Computed values

Calculations on the (110) surface of TiSn2O4 (P42/mbc) with r²SCAN+rVV10 yield an ionization potential of 4.92 eV.

With r²SCAN+U, we obtain for CuCdF4 (I4/mcm) an energy of formation of -2.20 eV per atom.

With PBE0, we obtain for zirconium orthosilicate (I41/amd, No. 141) (remark: without LO-TO splitting) a top optical phonon of 1018 cm⁻¹. When it is measured, the highest zone-centre phonon is 1008 cm⁻¹ (zircon, tetragonal, Raman spectroscopy).

Calculations on ZrSn2 (Fddd, No. 70) with r²SCAN+rVV10 yield a ratio of the second-greatest to the greatest of the three principal plasma energies of 0.97, a share of sunlight that a flat surface absorbs of 43 %, a transmittance of daylight through a film 10 nm thick of 20 %, a plasmonic quality −ε1/ε2 at 633 nm of 0.00, a reflectance at 633 nm of 53 % and a contrast of the reflectance between polarisations at 633 nm of 9 points.